r2SCAN meta-GGA run on VWN2 (space group Pmm2, orthorhombic) finished: atomic volume = 9.4 Å^3/atom
HSE06 hybrid DFT run on InAl3GaPAs4 (space group Cm, monoclinic) finished: atomic volume = 23.4 Å^3/atom
GGA-PBEsol run on CaZnOS (space group P63mc), -0.75% uniaxial strain along [11-20] finished: atomic volume = 16.9 Å^3/atom
r2SCAN meta-GGA run on Ca2La4Sn2CN (space group I4/mmm, tetragonal) finished: atomic volume = 26.6 Å^3/atom
HSE06 hybrid DFT run on ZrNbP (space group I4/mmm, tetragonal) finished: atomic volume = 17.1 Å^3/atom; vs measured: ZrNbP (Pnma): volume = 17.08 Å³/atom (diffraction)
r2SCAN meta-GGA run on Rh6ZnAgGa4 (space group I4/mmm, tetragonal) finished: atomic volume = 13.8 Å^3/atom
r2SCAN meta-GGA run on In4Ga2As3Sb3 (space group P3m1) finished: atomic volume = 29.9 Å^3/atom
HSE03 run on FePt2Ni (space group P4/mmm, tetragonal), biaxial ε_∥ = -0.5%, (001) plane finished: atomic volume = 13.7 Å^3/atom
GGA-PBEsol run on ordered Zr0.25Ti1.75N (space group Imm2, orthorhombic) finished: atomic volume = 12.5 Å^3/atom
TM run on ZrNbAl (space group P63/mmc) finished: atomic volume = 18.5 Å^3/atom
optB88-vdW run on TiWSi (space group I4mm, tetragonal) finished: atomic volume = 15.1 Å^3/atom
PET-OMAD-S (machine-learned potential) run on Sr2PtZn (space group Amm2) finished: atomic volume = 27.4 Å^3/atom
r2SCAN-L run on MgTaIrZn (space group F-43m, cubic) finished: atomic volume = 15.7 Å^3/atom
r2SCAN meta-GGA run on GeSi5 (space group Imm2), +1% uniaxial strain along [001] finished: atomic volume = 20.6 Å^3/atom
MACE-MPA-0+D3(BJ) (machine-learned potential) run on SrCaI3Br (space group C2/m, monoclinic) finished: atomic volume = 41.0 Å^3/atom
rigid-ion Morse (force field) run on MgSiO3 (space group Pm-3m) finished: atomic volume = 9.1 Å^3/atom; vs measured: MgSiO3 (Pbca): volume = 10.41 Å³/atom (diffraction)
PET-MAD-S 1.6 (machine-learned potential) run on ordered AlP0.8Sb0.2 (space group R3m, rhombohedral) finished: atomic volume = 22.1 Å^3/atom
BEEF-vdW run on Ru2CuAl3 (space group P4/mmm, tetragonal) finished: atomic volume = 13.6 Å^3/atom
GGA-PBEsol run on Na4H4TeS3 (space group Cm, monoclinic) finished: atomic volume = 17.6 Å^3/atom
SevenNet-l3i5 (machine-learned potential) run on Sc4GeO8 (space group C2/m) finished: atomic volume = 12.4 Å^3/atom
r2SCAN meta-GGA run on ordered GaP0.5As0.5 (space group P3m1, trigonal), biaxial ε_∥ = +1%, (0001) plane finished: atomic volume = 21.8 Å^3/atom
HSE12s+SOC run on LaZrCo2Si2 (space group P-3m1, trigonal) finished: atomic volume = 18.4 Å^3/atom
BEEF-vdW run on VPO5 (space group P4/nmm) finished: atomic volume = 12.8 Å^3/atom; vs measured: VPO5 (Pnma): volume = 11.87 Å³/atom (diffraction)
DFT-LDA run on hexagonal close-packed Re finished: atomic volume = 14.2 Å^3/atom; vs measured: volume = 14.71 Å³/atom (diffraction)
GGA-PBEsol run on InGaZnO4 (space group R3m), -1% biaxial strain in the (10-10) plane finished: atomic volume = 11.5 Å^3/atom
r2SCAN meta-GGA run on Zr2TaRu6Al3 (space group Cmmm, orthorhombic) finished: atomic volume = 15.1 Å^3/atom
MS-B86bl run on ZrTiZn (space group I4mm) finished: atomic volume = 18.4 Å^3/atom
r2SCAN meta-GGA run on RbRhSe2 (space group R3m, rhombohedral) finished: atomic volume = 24.2 Å^3/atom
PET-OMat-S (machine-learned potential) run on quaternary Heusler MnCoNiSn (space group F-43m) finished: atomic volume = 13.7 Å^3/atom
r2SCAN meta-GGA run on Nb4V3WAl4 (space group P2/m) finished: atomic volume = 15.8 Å^3/atom
DFT-LDA run on IrGa (space group P63/mmc) finished: atomic volume = 15.4 Å^3/atom; vs measured: IrGa (Pm-3m): volume = 13.55 Å³/atom (diffraction)
MACE-MPA-0 (machine-learned potential) run on PrIrPt (space group Imma, orthorhombic), [100] axis strained uniaxially by -1% finished: atomic volume = 19.6 Å^3/atom